Relaxed structures from a DFT study of interstitial P in PbS (Fm-3m)

They can include metastable forms and reference structures, such as a clean host or a free molecule. Learned potentials proposed many of the starting structures, and made any amorphous part.

A periodic cell (PPb64S64, charge +2, atomic moments summing to 0.6 μB), relaxed in r2SCAN+rVV10:
129
Lattice="-11.8838 0 11.8838 0 11.8838 11.8838 -11.8838 11.8838 0" pbc="T T T"
Pb -5.942 5.955 0.048
Pb -8.89 8.903 0.067
Pb -0.022 2.947 2.95
S -2.985 2.966 2.967
S -5.97 5.948 2.969
Pb -2.983 5.921 2.976
S -8.895 8.893 2.985
S -11.894 11.868 2.963
Pb -8.931 11.874 2.971
Pb -5.94 8.913 3.061
Pb -2.98 2.975 5.927
S -8.967 5.899 5.889
Pb -5.943 5.945 5.941
S -3.056 5.943 5.941
Pb -0.035 5.885 5.885
Pb -8.918 8.915 5.936
S -8.927 11.815 5.931
Pb -11.884 11.875 5.924
S -11.906 14.826 5.934
Pb -8.968 14.831 5.887
Pb -5.949 0.071 5.96
S -5.956 2.99 5.957
Pb -14.787 8.904 5.965
S -11.868 8.897 5.96
Pb -2.981 8.914 5.963
S -14.867 11.883 5.954
Pb -5.944 11.877 5.965
S -5.93 8.933 6.062
Pb -8.896 0.069 8.905
S -8.898 2.988 8.898
Pb -5.937 3.055 8.918
S -11.887 5.949 8.886
Pb -8.915 5.944 8.913
Pb -14.808 5.954 8.913
S -5.942 6.04 8.915
Pb -2.982 5.961 8.915
S -14.64 8.903 8.904
Pb -11.793 8.913 8.915
S -8.793 8.93 8.924
Pb -5.916 8.937 8.94
S -2.849 8.914 8.916
Pb -0.002 8.916 8.915
S -11.88 11.889 8.904
Pb -8.892 11.875 8.913
Pb -14.758 11.986 8.911
S -5.95 11.986 8.905
S -17.842 12.072 8.899
Pb -11.905 14.83 8.909
S -14.841 14.87 8.909
S -8.906 14.853 8.9
Pb -5.936 14.857 8.92
Pb -9.085 17.653 8.907
S -11.905 17.823 8.889
Pb -17.359 9.363 9.379
S -8.914 5.942 11.799
S -8.922 17.819 11.81
S -11.888 2.966 11.871
Pb -8.928 2.973 11.874
Pb -11.879 5.922 11.873
S -14.858 5.952 11.882
Pb -5.941 5.962 11.874
S -11.866 8.909 11.901
Pb -8.892 8.912 11.874
S -20.786 11.882 11.872
S -14.852 11.888 11.888
Pb -11.878 11.899 11.898
S -8.906 11.877 11.869
Pb -5.93 11.911 11.909
S -2.968 11.884 11.888
Pb -8.912 14.845 11.895
S -17.83 14.87 11.898
Pb -14.838 14.864 11.902
S -11.885 14.851 11.878
S -5.948 14.851 11.892
Pb -2.972 14.853 11.883
S -14.866 17.834 11.874
Pb -11.893 17.824 11.895
Pb -14.825 20.804 11.913
S -11.879 20.792 11.896
Pb -11.88 23.762 11.881
Pb -14.752 8.91 11.987
S -5.939 8.915 12.005
Pb -17.828 11.988 11.982
S -17.836 8.905 12.097
S -11.921 5.933 14.82
Pb -8.971 5.887 14.821
Pb -11.908 8.908 14.83
S -11.891 11.876 14.848
Pb -8.915 11.9 14.84
S -5.954 11.884 14.839
S -20.805 14.828 14.832
Pb -17.83 14.831 14.834
Pb -11.892 14.848 14.847
S -8.916 14.844 14.846
S -17.849 17.823 14.833
Pb -14.844 17.824 14.846
S -11.905 17.82 14.835
Pb -11.889 20.788 14.849
S -14.837 8.908 14.874
S -8.907 8.894 14.851
Pb -5.94 8.917 14.852
S -17.834 11.889 14.86
Pb -14.84 11.9 14.862
S -14.861 14.852 14.854
Pb -5.947 14.851 14.851
Pb -8.929 17.809 14.859
S -14.843 20.791 14.859
Pb -14.859 23.762 14.86
Pb -9.093 8.918 17.645
S -20.955 17.689 17.67
Pb -17.834 17.653 17.654
S -11.886 8.894 17.833
S -8.928 11.821 17.811
S -14.873 11.876 17.834
Pb -11.9 11.9 17.825
Pb -14.844 14.844 17.827
S -11.893 14.843 17.823
S -17.838 14.854 17.833
Pb -8.933 14.865 17.806
S -14.931 17.818 17.817
Pb -11.88 17.811 17.811
S -17.785 20.851 18.053
P -18.962 19.708 19.657
Pb -14.831 11.911 20.809
S -11.9 11.885 20.788
S -14.846 14.85 20.792
Pb -11.889 14.852 20.792
S -17.811 18.02 20.813
S -20.567 20.849 20.836

A periodic cell (PPb64S64, charge -1), relaxed in r2SCAN+rVV10:
129
Lattice="-11.8838 0 11.8838 0 11.8838 11.8838 -11.8838 11.8838 0" pbc="T T T"
Pb -8.882 8.865 0.269
S -2.98 2.974 2.968
Pb -0.005 2.975 2.97
Pb -8.92 5.931 2.999
S -5.946 5.94 2.957
Pb -5.94 8.917 3.003
S -11.906 11.899 2.972
Pb -8.927 11.911 2.994
S -8.935 8.925 3.126
Pb -8.921 2.996 5.936
S -5.945 2.957 5.94
Pb -2.973 2.973 5.944
S -8.908 5.911 5.916
Pb -5.935 5.936 5.936
S -2.965 5.939 5.937
Pb -14.854 8.913 5.95
S -5.919 8.898 5.917
Pb -3.001 8.917 5.935
S -14.869 11.886 5.946
Pb -8.914 14.85 5.947
S -11.89 14.861 5.946
Pb -11.888 5.954 5.956
S -11.863 8.92 5.975
Pb -8.921 8.919 5.996
Pb -11.886 11.884 5.951
S -8.93 11.859 5.979
Pb -5.965 11.883 5.961
Pb -8.891 0.261 8.882
Pb -5.939 2.995 8.916
S -8.925 3.13 8.92
S -5.922 5.91 8.899
Pb -2.996 5.931 8.913
Pb -14.847 5.954 8.907
S -11.866 5.972 8.915
Pb -8.921 5.998 8.918
Pb -17.701 8.942 8.938
S -14.664 8.904 8.896
Pb -11.854 8.922 8.92
S -8.88 8.886 8.88
Pb -5.996 8.92 8.917
S -3.114 8.923 8.92
Pb -0.257 8.874 8.876
Pb -8.925 11.846 8.921
S -17.878 11.872 8.921
Pb -14.851 11.878 8.917
S -11.937 11.925 8.914
S -5.987 11.857 8.917
Pb -2.997 11.908 8.918
S -8.908 14.653 8.899
Pb -11.88 14.847 8.914
Pb -5.953 14.847 8.908
S -14.857 14.852 8.911
Pb -8.935 17.692 8.933
S -11.881 17.855 8.918
Pb -8.928 8.923 11.844
S -11.906 2.978 11.894
Pb -8.924 2.994 11.915
Pb -11.881 5.95 11.875
S -14.87 5.952 11.883
S -8.927 5.982 11.857
Pb -5.958 5.953 11.885
S -17.882 8.922 11.875
Pb -14.846 8.919 11.872
S -11.945 8.922 11.924
S -5.992 8.919 11.859
Pb -17.872 11.892 11.896
S -14.87 11.893 11.887
Pb -11.904 11.896 11.896
S -8.929 11.932 11.925
Pb -5.957 11.88 11.881
S -2.986 11.9 11.895
Pb -8.921 14.844 11.874
S -17.837 14.865 11.881
Pb -14.862 14.859 11.884
S -11.899 14.861 11.887
S -5.958 14.861 11.884
Pb -2.974 14.856 11.883
S -14.874 17.828 11.88
Pb -11.897 17.861 11.89
S -8.931 17.863 11.872
Pb -14.874 20.802 11.912
Pb -11.876 23.745 11.868
S -20.808 11.991 11.977
S -11.996 20.796 11.974
S -8.914 8.905 14.652
Pb -8.914 5.954 14.845
S -14.863 8.917 14.847
Pb -11.878 8.92 14.839
Pb -5.953 8.914 14.85
Pb -8.925 11.878 14.843
S -8.921 14.854 14.848
S -17.826 17.819 14.837
Pb -14.856 5.946 14.854
S -11.893 5.951 14.857
S -17.836 11.884 14.862
Pb -14.865 11.889 14.857
S -11.9 11.893 14.853
S -5.958 11.886 14.858
Pb -2.979 11.885 14.856
S -20.805 14.863 14.856
Pb -17.835 14.862 14.861
S -14.865 14.86 14.853
Pb -11.891 14.861 14.856
Pb -5.95 14.855 14.855
Pb -14.863 17.834 14.859
S -11.891 17.828 14.862
S -14.872 20.801 14.858
Pb -11.918 20.803 14.871
Pb -8.944 8.95 17.686
S -14.873 11.882 17.823
S -17.822 14.837 17.817
Pb -14.864 14.863 17.83
S -11.888 14.865 17.825
S -20.781 17.749 17.755
Pb -23.736 17.831 17.826
Pb -17.838 17.841 17.838
S -14.846 17.817 17.815
S -17.758 20.773 17.754
Pb -17.839 23.739 17.835
S -11.878 8.923 17.86
Pb -11.9 11.893 17.861
S -8.933 11.875 17.865
P -20.281 20.279 20.268
S -11.989 11.979 20.79
S -14.864 14.862 20.795
Pb -11.919 14.878 20.8
S -17.762 17.744 20.772
S -21.463 21.462 21.479
Pb -17.832 17.828 23.737

A periodic cell (PPb64S64, atomic moments summing to 0.6 μB), relaxed in r2SCAN+rVV10:
129
Lattice="-11.8838 0 11.8838 0 11.8838 11.8838 -11.8838 11.8838 0" pbc="T T T"
Pb -5.937 5.944 0.009
Pb -5.951 2.985 2.975
S -3.057 2.978 2.977
Pb -0.194 2.95 2.955
S -5.968 5.94 2.976
S -8.894 8.767 2.955
Pb -8.968 11.657 3.002
S -11.827 11.879 2.973
S -5.963 2.974 5.93
Pb -5.931 5.94 5.941
Pb -14.851 8.915 5.946
S -11.873 8.912 5.943
S -5.933 8.915 5.936
Pb -17.815 11.89 5.94
S -14.848 11.883 5.933
S -8.907 11.92 5.883
Pb -11.892 5.945 5.951
S -8.914 5.976 5.986
S -2.967 5.952 5.954
Pb -8.9 8.891 5.958
Pb -11.889 11.904 5.952
Pb -14.855 14.857 5.963
S -11.947 14.858 5.989
Pb -8.877 14.819 6.228
S -8.899 2.959 8.755
Pb -14.852 5.948 8.914
S -11.875 5.947 8.917
Pb -8.902 5.95 8.893
S -5.938 5.946 8.914
Pb -17.803 8.914 8.911
S -14.84 8.914 8.909
Pb -11.883 8.916 8.915
S -8.899 8.914 8.905
Pb -5.92 8.91 8.905
S -2.959 8.916 8.911
S -17.804 11.882 8.904
Pb -14.844 11.883 8.912
S -11.865 11.882 8.916
Pb -8.901 11.87 8.936
S -5.927 11.881 8.908
Pb -17.803 14.858 8.907
S -14.84 14.856 8.91
Pb -11.898 14.858 8.931
Pb -14.846 17.83 8.915
S -11.883 17.831 8.92
S -8.896 14.865 9.064
Pb -8.974 2.996 11.663
S -20.772 11.814 11.799
S -8.883 11.857 11.837
S -17.734 14.847 11.829
S -11.84 2.976 11.89
S -14.844 5.94 11.884
S -8.906 5.903 11.944
Pb -11.889 5.952 11.909
S -17.805 8.911 11.878
Pb -14.845 8.918 11.875
S -11.865 8.917 11.882
Pb -8.901 8.945 11.86
S -5.924 8.914 11.877
Pb -23.734 11.878 11.872
Pb -17.823 11.904 11.893
S -14.83 11.876 11.872
Pb -11.87 11.893 11.887
Pb -5.912 11.881 11.868
S -2.949 11.882 11.879
S -5.888 14.848 11.87
Pb -14.837 14.857 11.877
S -11.83 14.856 11.893
Pb -8.9 14.864 11.932
Pb -17.812 17.798 11.878
S -14.842 17.83 11.894
Pb -11.874 17.82 11.884
S -8.903 17.805 11.929
Pb -14.838 20.793 11.876
S -11.865 20.798 11.881
P -20.249 14.238 14.253
Pb -8.873 6.251 14.811
Pb -17.791 8.901 14.85
S -17.722 11.826 14.841
Pb -14.827 11.884 14.85
S -5.882 11.882 14.842
S -14.655 14.837 14.834
S -8.852 14.86 14.849
Pb -14.857 5.959 14.856
S -11.953 5.993 14.86
S -14.832 8.915 14.852
Pb -11.897 8.94 14.854
Pb -5.906 8.946 14.852
S -8.887 9.086 14.852
S -11.821 11.888 14.851
Pb -8.9 11.946 14.852
Pb -2.982 11.872 14.854
Pb -17.658 14.871 14.876
Pb -11.838 14.854 14.852
S -17.88 17.834 14.854
Pb -14.831 17.819 14.852
S -11.917 17.838 14.864
Pb -8.899 17.786 14.857
S -14.835 20.79 14.852
Pb -11.899 20.765 14.854
S -21.299 15.491 15.462
Pb -14.839 8.915 17.83
S -11.878 8.917 17.826
Pb -17.81 11.887 17.793
S -14.844 11.89 17.824
Pb -11.866 11.887 17.81
S -8.899 11.913 17.784
S -17.873 14.856 17.827
Pb -14.832 14.853 17.816
S -11.919 14.862 17.846
Pb -8.901 14.858 17.791
Pb -23.748 17.812 17.812
Pb -17.853 17.829 17.832
S -14.853 17.828 17.828
S -17.817 20.8 17.822
S -20.797 17.899 17.912
Pb -20.787 20.822 17.851
Pb -11.884 8.913 20.79
Pb -14.839 11.882 20.787
S -11.871 11.885 20.796
Pb -17.799 14.858 20.821
S -14.84 14.856 20.788
Pb -11.892 14.856 20.766
Pb -20.789 17.85 20.815
S -17.816 17.827 20.801
S -20.783 20.799 20.787
Pb -20.781 23.753 20.777
Pb -20.781 20.781 23.741
Pb -14.867 14.86 23.758

A periodic cell (PPb64S64, charge +3), relaxed in r2SCAN+rVV10:
129
Lattice="-11.8838 0 11.8838 0 11.8838 11.8838 -11.8838 11.8838 0" pbc="T T T"
S -11.996 11.764 2.554
Pb -5.945 3.007 2.958
S -2.963 2.982 2.971
Pb -8.871 5.935 2.957
S -5.927 5.952 2.962
S -8.9 8.914 2.97
Pb -3.113 0.007 3.123
Pb -11.871 8.767 3.126
Pb -5.913 0.016 5.92
Pb -8.86 3.018 5.943
S -5.925 2.98 5.932
Pb -11.864 5.966 5.928
S -8.899 5.955 5.934
Pb -5.926 5.953 5.935
S -2.956 5.952 5.935
S -5.929 8.924 5.938
Pb -2.97 8.907 5.934
Pb -2.95 3.007 5.955
S -11.873 8.933 5.972
Pb -8.871 8.929 5.957
S -14.828 11.892 5.962
Pb -11.856 11.904 5.996
S -8.89 11.889 6
S -11.873 14.872 6.004
Pb -11.866 17.819 5.957
S -11.906 11.857 8.741
S -8.838 3.038 8.845
Pb -5.936 3.019 8.869
Pb -8.859 5.948 8.869
Pb -2.949 5.936 8.88
S -11.883 5.952 8.881
S -5.926 5.955 8.906
S -14.831 8.929 8.928
Pb -11.864 8.944 8.902
Pb -5.947 8.928 8.881
S -2.961 8.914 8.91
S -8.9 8.954 8.91
S -17.81 11.882 8.883
Pb -14.818 11.903 8.9
Pb -8.869 11.899 8.876
S -5.993 11.89 8.898
S -14.805 14.858 8.912
Pb -11.867 14.891 8.879
S -8.862 14.897 8.871
S -11.875 17.767 8.895
Pb -10.879 0.999 10.888
Pb -14.832 3.077 11.899
S -14.84 5.93 11.879
Pb -11.87 6.035 11.881
S -8.873 5.952 11.891
Pb -5.92 5.967 11.873
Pb -3.116 8.768 11.881
Pb -20.689 8.924 11.9
S -17.84 8.918 11.881
Pb -14.832 8.932 11.881
Pb -8.89 8.943 11.874
S -5.96 8.933 11.882
S -11.883 9.065 11.895
Pb -17.73 11.896 11.874
S -14.695 11.891 11.886
Pb -11.863 11.904 11.872
S -8.727 11.859 11.914
Pb -5.984 11.904 11.867
S -17.809 14.887 11.889
Pb -14.817 14.871 11.872
Pb -8.869 14.894 11.875
S -5.996 14.872 11.881
S -11.909 15.031 11.918
S -14.824 17.815 11.879
Pb -11.863 17.775 11.874
S -8.887 17.769 11.883
Pb -5.948 17.819 11.875
S -12.026 3.248 12.033
S -20.515 11.735 12.031
S -2.542 11.764 12.008
Pb -20.572 15.074 11.955
S -12.005 21.216 12.017
P -12.427 23.218 12.439
S -11.874 11.891 14.704
Pb -11.89 3.076 14.841
S -11.87 5.931 14.847
S -14.835 8.929 14.844
Pb -11.87 8.93 14.842
S -8.918 8.928 14.84
Pb -20.686 11.875 14.841
S -17.835 11.893 14.849
Pb -14.83 11.895 14.839
Pb -8.889 11.902 14.829
S -5.95 11.892 14.835
S -14.834 14.848 14.841
S -20.769 14.878 14.807
Pb -11.863 14.872 14.826
S -8.902 14.858 14.813
S -17.811 17.835 14.849
S -11.87 17.815 14.832
Pb -14.854 5.955 14.864
Pb -17.807 8.908 14.863
Pb -17.797 14.874 14.885
Pb -14.868 17.82 14.877
Pb -20.772 17.85 14.884
Pb -17.829 20.778 14.878
S -14.856 20.795 14.865
Pb -11.864 11.896 17.741
Pb -17.826 11.897 17.834
S -14.843 11.892 17.845
S -8.876 11.881 17.82
Pb -20.78 14.865 17.831
S -17.819 14.863 17.828
Pb -14.877 14.875 17.806
S -11.881 14.886 17.819
S -20.783 17.828 17.828
Pb -17.82 17.827 17.829
S -14.842 17.835 17.82
Pb -20.773 20.77 17.811
S -17.814 20.805 17.822
Pb -14.869 20.778 17.84
S -11.872 8.918 17.85
S -12.022 11.736 20.526
Pb -11.948 15.072 20.583
Pb -20.574 23.703 20.583
Pb -11.891 8.925 20.7
Pb -14.832 11.876 20.697
Pb -17.823 14.867 20.788
S -14.799 14.878 20.777
Pb -20.779 17.826 20.789
S -17.821 17.827 20.791
Pb -14.876 17.851 20.78
S -20.765 20.844 20.775
Pb -17.801 20.77 20.783

A periodic cell (PPb64S64, charge -1), relaxed in r2SCAN+rVV10:
129
Lattice="-11.8838 0 11.8838 0 11.8838 11.8838 -11.8838 11.8838 0" pbc="T T T"
Pb -11.867 11.888 0.023
Pb -0.249 2.919 2.971
S -3.115 2.985 2.998
S -6.005 5.913 2.994
Pb -3.018 5.963 2.994
S -8.926 8.708 2.98
Pb -5.971 8.895 2.984
Pb -8.971 11.718 3.025
S -11.897 11.892 3.006
S -5.994 2.975 5.93
Pb -3.021 2.978 5.977
Pb -5.978 5.939 5.954
Pb -11.929 5.95 5.983
S -8.951 5.973 6.023
S -3.008 5.955 5.979
S -11.913 8.916 5.978
Pb -8.94 8.889 5.952
S -5.967 8.917 5.959
Pb -2.998 8.919 5.96
S -14.892 11.887 5.958
Pb -11.919 11.903 5.977
S -8.952 11.903 5.957
S -11.991 14.85 6.046
Pb -11.894 17.813 5.951
Pb -8.913 14.814 6.183
S -8.917 2.958 8.727
Pb -8.926 0.009 8.921
Pb -11.888 2.977 8.92
Pb -5.967 2.97 8.914
Pb -14.875 5.941 8.936
S -11.905 5.947 8.945
Pb -8.936 5.932 8.924
S -5.965 5.941 8.935
Pb -2.992 5.95 8.93
Pb -17.844 8.911 8.932
S -14.873 8.912 8.935
Pb -11.902 8.909 8.94
S -8.93 8.909 8.931
Pb -5.961 8.917 8.923
S -2.988 8.916 8.932
Pb -0.019 8.921 8.933
S -17.829 11.868 8.914
Pb -14.876 11.884 8.934
S -11.898 11.884 8.943
S -5.955 11.879 8.916
Pb -2.985 11.894 8.925
S -14.869 14.855 8.934
Pb -5.952 14.858 8.948
S -11.918 17.84 8.944
Pb -8.929 11.876 8.953
Pb -11.92 14.862 8.956
S -8.93 14.866 9.05
Pb -8.936 17.848 8.954
Pb -8.954 3.001 11.768
S -20.789 11.799 11.832
S -17.769 14.828 11.824
S -11.892 2.977 11.939
S -14.875 5.94 11.904
S -17.838 8.891 11.892
Pb -14.877 8.915 11.905
S -11.903 8.918 11.911
S -5.958 8.893 11.896
Pb -8.934 8.952 11.89
Pb -17.855 11.891 11.907
S -14.854 11.873 11.891
Pb -11.897 11.893 11.917
S -8.913 11.855 11.864
Pb -5.947 11.881 11.886
S -2.971 11.874 11.899
S -5.931 14.837 11.87
Pb -14.861 14.854 11.901
S -11.875 14.857 11.927
Pb -8.933 14.858 11.941
Pb -3.011 14.858 11.892
Pb -17.852 17.802 11.902
S -14.872 17.82 11.912
Pb -11.9 17.821 11.912
S -8.929 17.792 11.944
Pb -5.977 17.815 11.918
Pb -14.868 20.795 11.901
S -11.903 20.799 11.917
Pb -8.929 20.779 11.907
Pb -11.913 5.942 11.952
S -8.93 5.926 11.966
P -20.305 14.306 14.346
Pb -8.906 6.253 14.841
S -17.769 11.807 14.849
S -8.893 14.849 14.829
S -12.013 6.035 14.885
S -14.879 8.916 14.876
Pb -11.934 8.944 14.877
Pb -5.955 8.949 14.871
S -8.942 9.119 14.882
Pb -14.866 11.893 14.869
S -11.882 11.916 14.882
S -5.924 11.859 14.861
Pb -3.016 11.873 14.871
Pb -8.931 11.957 14.869
S -14.678 14.84 14.863
Pb -17.723 14.885 14.885
Pb -11.872 14.864 14.876
Pb -6.003 14.854 14.874
S -17.906 17.817 14.877
Pb -14.872 17.817 14.876
S -11.966 17.85 14.886
Pb -8.95 17.785 14.884
S -14.877 20.793 14.876
Pb -11.898 20.771 14.877
S -21.45 15.578 15.499
Pb -17.85 11.891 17.803
S -14.888 11.889 17.847
Pb -11.9 11.897 17.838
S -8.948 11.917 17.825
Pb -5.979 11.896 17.839
S -17.882 14.862 17.835
Pb -14.863 14.86 17.829
Pb -8.948 14.863 17.803
Pb -17.892 17.829 17.848
S -17.849 20.803 17.841
Pb -14.888 20.801 17.845
S -11.915 8.921 17.865
Pb -8.941 8.944 17.872
S -11.949 14.864 17.888
S -14.892 17.835 17.855
S -20.828 17.919 17.952
S -11.901 11.89 20.825
S -14.865 14.857 20.811
S -17.841 17.819 20.821
S -20.813 20.802 20.817

A periodic cell (PPb64S64, charge -1), relaxed in r2SCAN+rVV10:
129
Lattice="-11.8838 0 11.8838 0 11.8838 11.8838 -11.8838 11.8838 0" pbc="T T T"
Pb -5.911 3.014 2.936
Pb -8.854 6.021 2.92
Pb -2.959 0 2.959
S -2.953 2.973 2.966
S -5.873 5.981 2.995
Pb -11.891 8.92 2.986
S -11.84 11.894 2.962
S -9.025 8.925 3.082
Pb -5.79 8.881 3.345
Pb -8.893 2.988 5.906
S -5.913 2.972 5.912
Pb -11.856 5.943 5.921
S -8.888 5.948 5.902
S -11.878 8.915 5.94
Pb -11.863 11.891 5.928
S -8.894 11.891 5.902
Pb -14.833 14.848 5.945
S -11.855 14.855 5.926
Pb -5.917 5.924 5.962
S -2.944 5.939 5.953
Pb -8.93 8.92 5.952
Pb -2.935 8.915 6.013
S -14.836 11.883 5.957
S -5.918 8.914 6.172
Pb -8.918 0.029 8.902
Pb -11.879 2.982 8.902
S -8.889 2.982 8.899
S -11.867 5.938 8.899
S -5.929 5.919 8.921
Pb -14.844 5.98 8.912
Pb -8.889 5.952 8.906
S -14.802 8.896 8.884
Pb -11.866 8.915 8.924
S -8.887 8.918 8.943
S -2.938 8.903 8.91
Pb -0.056 8.915 8.895
Pb -14.858 11.837 8.926
S -17.849 11.897 8.867
S -11.884 11.882 8.906
Pb -8.89 11.887 8.907
S -5.937 11.875 8.931
Pb -17.813 14.839 8.911
S -14.825 14.837 8.902
Pb -11.876 14.847 8.901
S -8.89 14.857 8.903
Pb -14.847 17.803 8.918
S -11.877 17.822 8.895
Pb -5.954 8.915 8.998
P -17.213 8.8 11.29
Pb -9.275 20.76 11.734
Pb -17.715 6.087 11.782
Pb -17.785 11.794 11.85
S -20.84 11.917 11.815
S -8.885 11.929 11.848
S -5.891 14.824 11.846
S -8.922 17.858 11.823
Pb -11.898 0.026 11.871
Pb -14.842 2.989 11.876
S -11.846 2.973 11.867
S -14.784 5.888 11.889
S -8.882 5.946 11.851
Pb -11.821 5.95 11.87
S -11.648 8.91 11.867
Pb -8.844 8.927 11.873
S -5.913 8.859 11.867
Pb -3.043 8.913 11.909
S -14.794 11.901 11.92
Pb -11.825 11.895 11.879
Pb -5.924 11.914 11.876
S -2.976 11.875 11.898
Pb -20.771 14.823 11.858
S -17.787 14.79 11.858
Pb -14.844 14.839 11.88
S -11.842 14.857 11.867
Pb -8.871 14.896 11.857
Pb -17.808 17.821 11.875
S -14.85 17.801 11.889
Pb -11.893 17.808 11.866
S -12.101 20.798 11.871
Pb -14.618 8.957 11.982
S -18.675 9.143 12.748
Pb -14.822 5.926 14.847
S -11.837 5.946 14.843
Pb -11.813 8.918 14.848
Pb -5.923 8.922 14.789
Pb -20.74 11.823 14.805
S -11.834 11.895 14.849
Pb -8.889 11.911 14.837
S -5.904 11.933 14.843
Pb -23.726 14.847 14.84
Pb -17.796 14.82 14.836
S -14.833 14.865 14.849
Pb -11.841 14.873 14.84
S -8.895 14.878 14.846
Pb -20.767 17.815 14.832
S -17.792 17.829 14.841
Pb -14.842 17.834 14.842
S -11.842 17.831 14.84
S -14.891 20.803 14.848
S -14.84 8.92 14.872
S -8.935 8.918 14.87
S -17.75 11.918 14.911
Pb -14.833 11.911 14.872
S -20.784 14.846 14.851
S -17.804 20.796 17.604
S -11.86 8.915 17.81
Pb -8.891 8.917 17.754
Pb -17.805 11.912 17.848
Pb -11.863 11.898 17.812
S -8.896 11.892 17.782
Pb -5.927 11.893 17.777
Pb -20.774 14.85 17.791
S -17.797 14.858 17.8
Pb -14.836 14.865 17.831
S -11.856 14.86 17.81
Pb -23.742 17.819 17.808
S -20.773 17.829 17.787
Pb -17.801 17.835 17.773
S -14.828 17.824 17.823
Pb -14.86 20.799 17.81
S -14.833 11.884 17.852
Pb -17.898 20.839 20.577
S -17.817 17.774 20.741
Pb -14.855 11.902 20.81
S -11.894 11.884 20.784
Pb -17.809 14.874 20.793
S -14.822 14.853 20.781
Pb -20.776 17.808 20.777
S -20.788 20.803 20.776

A periodic cell (PPb27S27, charge -1), relaxed in r2SCAN+rVV10 with forces of up to 0.11 eV/Å left:
55
Lattice="8.9129 0 -8.9129 0 8.9129 -8.9129 8.9129 8.9129 0" pbc="T T T"
S 14.854 14.883 -14.852
S 11.932 11.844 -14.81
S 8.931 8.856 -14.739
Pb 8.831 5.912 -14.647
Pb 5.975 5.966 -11.865
Pb 8.933 8.922 -11.866
S 11.984 8.926 -11.872
Pb 11.897 11.86 -11.909
S 9.05 11.988 -11.866
S 11.972 14.88 -11.857
S 6.033 8.966 -11.837
S 14.954 11.941 -11.813
S 9.02 6.048 -11.737
S 8.211 15.167 -9.572
Pb 3.229 5.924 -9.003
Pb 8.83 11.819 -9.004
S 11.757 5.836 -8.856
Pb 8.918 5.92 -8.917
S 6.124 6.08 -8.913
S 3.112 8.848 -8.904
Pb 0.028 8.919 -8.898
Pb 5.979 8.937 -8.922
Pb 11.881 8.905 -8.927
S 12.005 11.76 -8.867
Pb 14.863 11.861 -8.94
S 8.986 2.872 -8.842
Pb 14.54 5.953 -8.828
S 9.044 8.854 -8.809
S 14.941 9.046 -8.846
S 5.959 12.017 -8.799
P 9.594 14.363 -8.286
Pb 8.874 2.918 -5.973
S 8.911 5.858 -6.037
Pb 11.848 5.902 -5.975
Pb 2.946 8.852 -5.971
Pb 8.905 8.903 -5.961
Pb 14.837 8.931 -5.96
Pb 11.83 11.864 -5.996
S 5.974 2.98 -5.855
S 3.003 5.897 -5.855
Pb 5.887 5.942 -5.928
S 5.966 8.925 -5.88
S 11.922 8.887 -5.909
Pb 5.914 11.864 -5.95
S 8.96 11.772 -5.828
Pb 9.004 5.945 -3.251
Pb 2.981 0.015 -2.996
Pb 5.941 3.022 -2.998
Pb 3.013 5.939 -3.021
S 5.993 6.013 -3.045
Pb 5.977 8.89 -2.964
Pb 8.907 11.856 -2.974
S 3.087 2.981 -2.94
S 9.018 9.022 -2.911
Pb 2.947 2.913 -0.04
